| Formula | Space group | experimental value | Theory | Mean atomic volume [A^3/atom] |
|---|---|---|---|---|
| Sc3CrO6 | R-3 | - | revTPSS | 11 |
| orthorhombic Ag2SO4 | Fddd | volume 13.40 Å³/atom (diffraction) | MACE-MPA-0 (a learned potential that was trained on PBE), at its own relaxed structure and not DFT's | 15 |
| zincospiroffite (Zn2Te3O8) | - | volume 14.82 Å³/atom (diffraction) | PBEsol | 15 |
| AlB2-type LuB2 | P6/mmm | volume 11.26 Å³/atom (diffraction) | PET-OMat (a learned potential that was trained on PBE), at its own relaxed structure and not DFT's | 11 |